Calculated properties

Task: estimate the G0W0+BSE result for ZnSn2O5 (C2/c).
Answer: refractive index at 589 nm with excitons 2.025

Q: What does PET-OMat-S (machine-learned potential) give for Hf2Co2Ag (P4/mbm)?
A: The bulk modulus is 143 GPa.

Q: What does r2SCAN give for Ca4Pd4AlCd (Pmmm)?
A: The density is 5.395 g/cm³, the mean distance to the nearest neighbour is 2.808 Å, the lattice constant a is 4.314 Å, the lattice constant b is 5.844 Å, the lattice constant c is 8.858 Å and the mean distance from the Pd site to its first shell of neighbours is 2.904 Å.

Task: estimate the r2SCAN result for Ca3Y (Cmmm) (at 2 GPa).
Answer: longest distance from Ca to its first shell of neighbours 4.328 Å and change in volume -8.115 %

Q: What does r2SCAN give for Cu2GeSe3 (Cc) (+1.2% shear strain between [100] and [010])?
A: The mean distance to the nearest neighbour is 2.385 Å, the shortest distance from Ge to its first shell of neighbours is 2.370 Å and the longest distance from Ge to its first shell of neighbours is 2.507 Å.

Q: What does HSE06+D3 give for C4F6 (R-3m) (at 4.5 GPa) (remark: doubtful)?
A: The mean electron mass is 3.50 electron masses.

Q: What does optB88-vdW give for C20H16Br4FeS8Se8 (P-1) (+1% [010] uniaxial strain)?
A: The net moment is 0.1 μB per atom.

Q: What does r2SCAN+D3(BJ) give for PdO2F5 (P1) (-2.4% [001] uniaxial strain)?
A: The lattice constant a is 3.986 Å, the lattice constant b is 4.812 Å, the lattice constant c is 6.035 Å, the density is 3.981 g/cm³, the mean distance to the nearest neighbour is 1.730 Å and the shortest distance from F to its first shell of neighbours is 1.895 Å.

Task: estimate the PBEsol result for HfTiO4 (Pmmn) (remark: doubtful).
Answer: hole mass (harmonic mean over directions) 1.103 m_e

As measured, unstrained Cu2ZnSiS4 (Pmn21) has a volume of 18.26 Å³/atom (296 K, diffraction).
Q: What does HSE06 give for copper zinc silicon sulfide (Pc) (biaxially strained by -4.5% in the (001) plane)?
A: The volume is 18 Å³ per atom.

Q: What does PBEsol give for CoNi2Rh3Al6 (Pm)?
A: The net moment is 0.0 μB per atom.

Q: What does rSCAN give for Pb2HfZrO6 (Fm-3m) (remark: doubtful)?
A: The hole mass (harmonic mean over directions) is 0.772 m_e.

Q: What does MACE-MPA-0 (machine-learned potential) give for Mg6O5Se (C2/m)?
A: The energy of formation is -2.3 eV per atom.

Q: What does LDA give for Ti2MnFe (P4/mmm) (P4/mmm ordering, 33% unlike pairs)?
A: The density of states within about 0.4 eV of the Fermi level is 0.804 states/eV per atom, the spin polarisation near the Fermi level is -12.90 % and the largest spin moment on one atom is 0.339 μB.

Q: What does r2SCAN+D3(BJ) give for HfSbTe4 (C2/m)?
A: The density is 7.032 g/cm³, the mean distance to the nearest neighbour is 2.902 Å, the lattice constant a is 15.06 Å, the lattice constant b is 3.942 Å, the lattice constant c is 7.367 Å and the β of the conventional cell is 118.9 °.

Q: What does EAM (force field) give for Co4Fe (R-3m)?
A: The lowest optical phonon at the zone centre (negative if imaginary) is 69.32 cm⁻¹.